First-principles data

According to HSE06, cubic Ru3Ta in Pm-3m, cubic (on the lattice of VRu3) has a calculated band gap of 0.00 eV.

At the HSE06+D3(BJ) level, monoclinic C5H5F3GaN in P2_1/c, monoclinic shows a calculated band gap of 4.79 eV.

At the HSE06 level, orthorhombic Ca2GeO4 in Ama2, orthorhombic shows a calculated band gap of 5.23 eV.

At the r2SCAN level, monoclinic CuO7P2Zn in C2/c, monoclinic shows a calculated band gap of 0.88 eV.

At the TASK level, hexagonal Mn2NSb in P-6m2, hexagonal (remark: not the ground state) shows a calculated band gap of 0.00 eV.

As measured, HfO3Sr (cubic perovskite, Pm-3m) has a band gap of 6.1 eV. According to PBEsol, orthorhombic HfO3Sr in Cmcm, orthorhombic has a calculated band gap of 3.51 eV.

According to HSE06, rhombohedral GeH12SiSr2 in R-3m, rhombohedral has a calculated band gap of 2.08 eV.

Measurements on MgSiN2 (wurtzite-type superstructure, orthorhombic, Pna21) find a band gap of 5.6 eV (powder, X-ray absorption and emission spectroscopy). At the r²SCAN+rVV10 level, MgSiN2 in P-6m2 shows a calculated band gap of 0.00 eV.